Computed values

Ru2Pr2O7 pyrochlore, Pr/Ru site exchange, charge: 0 | r²SCAN | formation energy of a pair of neighbouring anti-site defects: 2.76 eV
cubic TiEuO3 | r²SCAN+U | Curie–Weiss θ: 12 K [experimental value: Curie-Weiss temperature = 3.8 K (perovskite)]
WO2 [I41md] | r²SCAN | formation enthalpy: -2.07 eV atom⁻¹ [experimental value: WO2 (P21/c): formation enthalpy = -589.6 kJ/mol (298 K, Kubaschewski thermochemical tables)]
Fe8Hf3Y [R3m] | r²SCAN with spin–orbit coupling | orbital moment μ_L of Y for spins parallel to the c axis: -0.008 μB
Zn2VN3 [Cmc21], Ni on Zn's site, in equilibrium with the phases into which the crystal would decompose | r²SCAN with HSE06 band edges (remark: further charges may be stable) | formation energy at the VBM for charge state +3: 2.42 eV
Bi2Te2Se on WSi2N4 | r²SCAN+rVV10 with HSE06 band edges (remark: this method failed a lab check: barrier for holes) | band offset VBM(WSi2N4) − VBM(Bi2Te2Se): -0.134 eV
luzonite Ga0.75Al0.25As [P-43m], Ga self-interstitial (Ga_i) | HSE | trap level E_t − E_v (3+/+): 0.34 eV | trap depth E_c − E_t (3+/+): 1.32 eV
Cu2O [P21/m], p-type transport | HSE06 with spin–orbit coupling | (S²σ/τ)_max at room temperature: 5.4 ×10¹⁰ W/(m K² s) | (S²σ/τ)_max at T = 600 K: 18 ×10¹⁰ W/(m K² s) | (S²σ/τ)_max at T = 900 K: 36 ×10¹⁰ W/(m K² s)
SnCuPt6 [Fm-3m] | r²SCAN | V_zz at the Pt nucleus: 8.99 ×10²¹ V/m² | quadrupole asymmetry parameter for platinum: 0.87
Ca3Ge2As4 [P21/c] | HSE | thermoelectric power of the undoped crystal along its second-best conducting axis at 900 K: -36 μV K⁻¹ | intrinsic Seebeck coefficient along the least conductive principal axis at 600 K: 507 μV K⁻¹
ZnAuIrNb [P4mm], 193Ir Mössbauer spectrum | r²SCAN | Ir quadrupole splitting: 1.51 mm/s | V_zz at the Ir nucleus: 9.78 ×10²¹ V/m² | quadrupole asymmetry parameter for iridium: 0.00
HfAuBa2Te5 [Cmc21] | r²SCAN+rVV10 | V_zz at the Au nucleus: 28.2 ×10²¹ V/m² | quadrupole asymmetry parameter for gold: 0.57 | absolute value of eQV_zz/h at the gold nucleus: 373 MHz | Au NQR frequency ν_NQR (highest line): 197 MHz | quadrupole asymmetry parameter for hafnium: 0.05